Computed values

rock-salt GaN (Fm-3m)
functional: PET-OMAD-S (machine-learned potential)
volume: 9.4 Å3/atom
lab value: GaN (P63mc): volume = 11.52 Å³/atom (diffraction)

8H-ZnS (P63mc), -1.2% biaxial strain in the (10-10) plane
functional: HSE
remark: without LO-TO splitting
highest-frequency Γ mode without LO–TO splitting: 349 cm⁻¹
lab value: unstrained ZnS (F-43m): highest zone-centre phonon = 277 cm⁻¹ (Raman scattering at room temperature)

BrNaO6Pd (P312, #149)
functional: SevenNet-0+D3(BJ) (machine-learned potential)
stiffness matrix element C44: 14.25 GPa
ν_VRH: 0.287
longitudinal sound velocity vl (polycrystalline): 4.366 km s⁻¹
transverse wave speed cT in a polycrystalline solid: 2.388 km s⁻¹
elastic Debye temperature θD: 336.7 K

MoRhRuW (Pmmm, #47)
functional: MACE-MPA-0 (machine-learned potential)
lowest zone-centre optic mode frequency (negative when imaginary): 101.9 cm⁻¹

AlIn2N4Sc (R-3m, #166)
functional: BLYP
remark: doubtful: it includes the strain energy of another functional's geometry
formation enthalpy: -0.61 eV atom⁻¹

HfNiPb (F-43m)
functional: rSCAN
formation enthalpy: -0.42 eV atom⁻¹

InNTi2 (P6_3/mmc, #194)
functional: GGA-PBEsol
ρph(300 K) in the ab plane: 32.12 micro-ohm cm
c-axis resistivity due to electron-phonon scattering at 300 K: 32.48 micro-ohm cm
electron-phonon coupling constant λ: 0.420
mean free path le of conduction electrons at 300 K: 7.600 nm

Ag2BeBr2I2 (Fmm2, #42)
functional: rSCAN
remark: doubtful: it includes the strain energy of another functional's geometry
formation enthalpy: -0.71 eV atom⁻¹

Zr3Cu2 (I4/mmm)
functional: GGA-PBEsol
volume: 17.9 Å3/atom

AlCu2Mo (P4/mmm, #123)
functional: DFT-LDA
volume: 12.8 Å3/atom

PbSn2Ta9 (C2/m, #12), under biaxial strain of -2.4% in the (100) plane
functional: r²SCAN
mean density of states in a window of roughly ±0.4 eV centred on EF: 0.719 states/eV per atom
E_strain: 13.45 meV per atom
average in-plane normal stress (+ tensile, − compressive): -4.282 GPa

Co8GeSi3 (Pm-3m, #221)
functional: r²SCAN
remark: doubtful
degree of spin polarisation around EF: -61.08 %
maximum local spin moment: 0.626 Bohr magnetons
energy relative to the composition-weighted average of Co2Si and Co2Ge in their Fm-3m forms: 0.031 meV per atom